Within PBE+D3(BJ), a 2D form of 3R-TaS$_{2}$ in R3m (number of layers: 1) is found to have an electron work function of 5.91 eV. In the lab, TaS2 (P63/mmc) shows a work function of 5.6 eV.
Si$_{2}$CGe(11$\bar{2}$0) surface in R3m (5.1 Å thick film) was studied in PBE+D3(BJ), where its electron work function equals 4.82 eV.
Within PBEsol+D3, GeSi$_{3}$C$_{3}$Sn(11$\bar{2}$0) surface in P3m1 (8.5 Å thick film) is found to have an electron work function of 4.60 eV.
The (100) surface of LaIr2As2 in P4/nmm (8.7 Å film) was studied in PBE, where its electron work function equals 3.96 eV.
Antimony substituting for titanium (Sb$_\text{Ti}$) in a sheet of TiTe$_{2}$ (x_Sb = 25%) was studied in PBEsol (remark: doubtful), where its electron work function equals 4.91 eV.
Within r2SCAN, Si$_{5}$CGe$_{4}$(11$\bar{2}$0) surface in R3m (7.5 Å thick film) is found to have an electron work function of 5.02 eV.
Within r2SCAN, LaIrP(110) surface in I4$_{1}$md (5.8 Å thick film) is found to have an electron work function of 3.13 eV.
TaSiAs(100) surface in P4/nmm (8.7 Å thick film) was studied in r2SCAN, where its electron work function equals 4.62 eV.